Calculated properties

According to DFT (LDA), SrCaZrPbO6 in R3 has a calculated minimum direct band gap of 2.571 eV.
At the DFT-HSE06 level, KBiIn<sub>2</sub>I<sub>5</sub>Cl in P1 shows a calculated minimum direct band gap of 2.926 eV.
Measurements on ScNbO4 (monoclinic wolframite-type, P2/c) find a band gap of 4.8 eV (powder, UV-vis diffuse reflectance). At the vdW-DF3-opt1 level, scandium niobate in F-43m shows a calculated minimum direct band gap of 4.375 eV.
At the B3LYP level, SnB2Se4 in I422 shows a calculated minimum direct band gap of 2.985 eV.